DFT results

trigonal HfSSe in #156, neutral S-on-Se antisite, referenced to the elemental phases, 27 atoms per supercell, biaxial ε∥ = +1% in (0001)
functional: vdW-DF-cx
remark: doubtful: it includes the strain energy of another functional's geometry
ΔEf: -0.55 eV

hexagonal NbSSe in #186
functional: r2SCAN
density of states at the Fermi level: 0.966 states/eV per atom

tetragonal BaIr₂P₂ in #139, S substitutional on P, 1 out of 10
functional: AM05
remark: doubtful: it includes the strain energy of another functional's geometry
substitution energy: 1.07 eV

AlIn5As6 in Cm, (010) surface, 19.2 Å film
functional: PBEsol
electron affinity χ: 4.39 eV

ZrTa2C3 in P-3m1, (10-10) surface, 5.5 Å film
functional: optB88-vdW
density of states within about 0.2 eV of the Fermi energy: 0.537 states/eV per atom

orthorhombic MgZn₃O₄ in #38, (010) surface, t_film = 7.8 Å
functional: AM05
electron affinity χ: 5.21 eV

brucite H₂MgO₂ in #164
functional: SevenNet-l3i5+D3(BJ) (machine-learned potential)
volume per atom: 7.9 Å^3/atom
lab value: volume 8.20 Å³/atom (diffraction)

triclinic Sn₆MgZnO₈ in #1
functional: HSE06
calculated E_gap: 1.58 eV

AlCu, slab cut parallel to the (101̄0) plane, thickness ≈ 7 Å, indexed as {211} in the underlying cubic cell
functional: PBE
calculated E_gap: 0.00 eV

hawleyite (CdS), (110) surface, t_film = 12.6 Å
functional: PW91
remark: doubtful: it includes the strain energy of another functional's geometry
surface energy γ: 0.43 J m-2

trigonal CSi₃ in #156, neutral Si monovacancy (next to 1 C), 36-atom supercell, C-rich conditions
functional: PBEsol
ΔEf: -0.73 eV

tetragonal RbNaHI in #99, (110) surface, t_film = 6.1 Å
functional: PET-OMat-S+D3(BJ) (machine-learned potential)
surface energy γ: 0.15 J m-2